With r2SCAN, we obtain for a neutral O vacancy in LaPd3O4 (Pm-3n) a vacancy-induced change in total magnetic moment of 0.00 μ_B.

Calculations on interstitial N in Cu2BeSnSe4 (I-4) with the study of a defect (r2SCAN, against HSE06's band edges) yield a defect formation energy at mid-gap under the most favorable growth conditions of 3.92 eV and an interstitial E_f at E_F = E_g/2 (elemental chemical potential) of 2.89 eV.

With r2SCAN, we obtain for the (10-14) face of Sr2Mg2Ga15 (R-3m, No. 166) a surface formation energy of 0.6 J/m².

With r2SCAN, we obtain for the (110) face of Ca2Ni9Ga (Cmmm, No. 65) a surface formation energy of 1.7 J/m².

With HSE06 without dispersion (on r2SCAN+D4's structures), we obtain for ZrOTe (P4/nmm) (scheme: MBD-FI, parts: layers) a HSE06 exfoliation energy without dispersion correction of 0.7 meV Å⁻².

With r2SCAN, we obtain for BaPt5 (P6/mmm) a rigidity modulus of 68 GPa and a modulus of elasticity of 179 GPa.

With r2SCAN, we obtain for NaErGeO4 (Pnma, No. 62) (remark: 4f moments left out) a net magnetization of 0.0 μB/atom.

Calculations on Ag16Hg7RuSi8O32 (P1, No. 1) with r2SCAN yield a ΔE_f of -1.2 eV per atom.

With PBEsol, we obtain for Hf4BN3 (Pm-3m, No. 221) a K_0 of 254 GPa.

With r2SCAN+U, we obtain for double perovskite La2NiTiO6 a maximum on-site magnetic moment of 1.69 μ_B, a saturation magnetisation μ_0M_s of 0.00 T and an energy of the lowest non-ferromagnetic order relative to the ferromagnetic state of -6 meV per magnetic atom. Measurements on La2NiTiO6 (P21/c) find an ordered moment of 2.05 μB (for Ni, 1.5 K, neutron powder diffraction).

Calculations on Sr5Cr5O14 (R-3m) with r2SCAN+U yield an atomic volume of 13 Å³ per atom.

With r2SCAN+rVV10, we obtain for FeCo5 (P-3m1) a crystallographic density D_x of 8.83 g/cc, a formation energy with respect to competing phases of 9 meV/atom, a cohesive energy E_c of 5.04 eV per atom and a D(E_F) of 0.77 per eV per atom.

Calculations on the (001) surface of PbSnTe2 (P4/mmm) with r2SCAN (remark: perhaps lowered by a distortion) yield a surface formation energy of 0.3 J/m².

Calculations on Pt2In2O7 (Fd-3m, No. 227) with r2SCAN yield a net magnetization of 0.0 μB/atom.

Calculations on cerium monosilicide (Pnma, No. 62) with r2SCAN yield a ΔE_f of -0.7 eV per atom.

Calculations on the (001) face of Y4ThN5 (I4/m, No. 87) with r2SCAN+rVV10 yield a surface formation energy of 1.3 J/m².

Calculations on the (20-1) face of FeCoSi2 (P2_1, No. 4) with r2SCAN yield a surface formation energy of 2.4 J/m².

Calculations on Fe(N2H5)2(SO4)2 (P-1) with r2SCAN+rVV10 yield a K_0 of 45 GPa.

Calculations on the (310) face of ZrPdSn (F-43m, No. 216) with r2SCAN yield a surface formation energy of 1.9 J/m².

With r2SCAN, we obtain for the (101) face of TbPdGe (Pnma, No. 62) a work function Φ of 3.1 eV.

Calculations on BiCoO(PO4) (P2_1/c, No. 14) with r2SCAN+U yield an atomic volume of 13 Å³ per atom. As measured, it has a volume of 12.66 Å³/atom (diffraction).

Calculations on InVO4 (Cmcm) with r2SCAN+U yield a K_0 of 87 GPa. Experimentally, InVO4 (Cmcm) has a bulk modulus of 69 GPa (CrVO4-type).

Calculations on Cs6CaTe4 (P63mc) with r2SCAN+rVV10 yield a ΔE_f of -1.4 eV per atom.

With HSE06, we obtain for Ba3SnO5 (I4/mcm, No. 140) an atomic volume of 18 Å³ per atom.